{"compound": "SnAs₂Te₄", "space_group": "R3̄m, no. 166", "method": "HSE06+D3", "calculated band gap Eg [eV]": 0.27}
{"compound": "AgZnGaS₃", "space_group": "Cm, no. 8", "method": "r²SCAN", "calculated band gap Eg [eV]": 1.27}
{"compound": "Li6LaSb3", "space_group": "R-3m", "method": "HSE", "calculated band gap Eg [eV]": 0.53}
{"compound": "Be2Si", "space_group": "Fm-3m", "method": "r²SCAN", "calculated band gap Eg [eV]": 0.00}
{"compound": "Cd₃In₂Si₂P₄S₄", "space_group": "P4̄, no. 81", "method": "r²SCAN", "calculated band gap Eg [eV]": 2.11}
{"compound": "NaLiYScSeS₃", "space_group": "R3m, no. 160", "method": "HSE", "calculated band gap Eg [eV]": 2.41}
{"compound": "Fe₃Al₂Si₃", "space_group": "P1̄, no. 2", "method": "HSE", "calculated band gap Eg [eV]": 1.00, "experimental value": "band gap 0.18 eV (polycrystal, Arrhenius plot of resistivity)"}
{"compound": "zinc-blende BeSe", "space_group": "F4̄3m, no. 216", "method": "an optimally tuned hybrid with spin-orbit coupling", "calculated band gap Eg [eV]": 4.00, "experimental value": "band gap 4.3 eV (adamantine, 300 K)"}